Simulation summary

| formula | space group | case | lab value | theory | remark | result |
|---|---|---|---|---|---|---|
| LiSrN | I4mm | - | - | hybrid DFT (HSE06) | - | calculated direct band gap 2.020 eV |
| Sn2HgPb2S5 | R-3m | - | - | r2SCANh+SOC | - | calculated direct band gap 0.592 eV |
| pyrite-type SiN2 | - | +2.4% biaxial strain in the (001) plane | - | PBE0 | - | calculated direct band gap 7.825 eV |
| SnSi5 | Imm2 | - | - | AK13 | - | calculated direct band gap 1.469 eV |
| TlNa2PSe4 | I-42m | - | - | DFT (PBEsol) | - | calculated direct band gap 1.769 eV |
| AlGaZnSeTe3 | P1 | - | - | r2SCAN+SOC | - | calculated direct band gap 1.827 eV |
| WSTe | R3m | +2% biaxial strain in the (0001) plane | - | DFT-LDA | doubtful: the gap is so narrow that the bands may be crossed or inverted | calculated direct band gap 1.317 eV |
| TiSiO4 | P63mc | - | - | GW (G₀W₀@HSE06) | - | calculated direct band gap 7.682 eV |
| NiLaSb | F-43m | - | - | hybrid DFT (HSE06) | - | calculated direct band gap 1.471 eV |
| InLuN2 | I41/amd | - | - | DFT (PBEsol) | - | calculated direct band gap 1.147 eV |
| monoclinic Cu2GeS3 | - | -0.75% biaxial strain in the (001) plane | unstrained Cu2GeS3 (Cc): band gap 1.65 eV (powder, 295 K, quantum-efficiency edge) | hybrid DFT (HSE06) | - | calculated direct band gap 1.359 eV; energy relative to the unstrained structure 1.003 meV/atom; average in-plane stress (tensile positive) -1.160 GPa |
| HfTiS4 | C2/c | - | - | SOGGA | - | calculated direct band gap 0.493 eV |
| K2MgH3F | Immm | at 6 GPa | - | BLYP | - | calculated direct band gap 4.428 eV |
| Cs2NaInI4 | P2/m | +2% biaxial strain in the (001) plane | - | DFT (r2SCAN) | - | calculated direct band gap 3.204 eV |
| ZrPt2S2Se4 | P3m1 | - | - | M06-SX | - | calculated direct band gap 1.232 eV |
| alpha-NaFeO2-type HfSrN2 | - | +2% biaxial strain in the (0001) plane, other dimensions held | - | HSEsol | - | calculated direct band gap 1.790 eV |
| PbCsBr3 | Cmcm | - | - | hybrid DFT (HSE06) | - | calculated direct band gap 3.686 eV |
| AlGaBeSe4 | I-4 | +1.6% biaxial strain in the (001) plane | - | hybrid DFT (HSE06) | - | calculated direct band gap 2.644 eV; energy relative to the unstrained structure 2.782 meV/atom; average in-plane stress (tensile positive) 1.211 GPa |
| LaAcRb2Se4 | P2/m | on the lattice of K2AcLaSe4 | - | hybrid DFT (HSE06) | - | calculated direct band gap 3.124 eV |
| Ag4NaCl5 | I4/mmm | +0.75% uniaxial strain along [001] | - | HISS+SOC | - | calculated direct band gap 4.651 eV; energy relative to the unstrained structure 0.146 meV/atom; σ (uniaxial, tension positive) 0.278 GPa |
| RbBr3 | P-1 | - | - | evGW0@r2SCAN | - | calculated direct band gap 4.318 eV |
| CaIn2O4 | Fd-3m | -3.6% biaxial strain in the (001) plane | unstrained CaIn2O4 (orthorhombic, Pnma): band gap 3.88 eV (powder, diffuse reflectance) | DD-RSH-CAM | - | calculated direct band gap 4.989 eV |
| zinc blende AlP | F-43m | +1% biaxial strain in the (110) plane | unstrained AlP (F-43m): smallest direct gap 3.62 eV (experimental value from Madelung's handbook) | r2SCANh | - | calculated direct band gap 4.271 eV; energy relative to the unstrained structure 2.352 meV/atom; average in-plane stress (tensile positive) 1.911 GPa |
| Zn2Be2MgTe5 | R3m | - | - | DD-r2SCANH | - | calculated direct band gap 3.201 eV |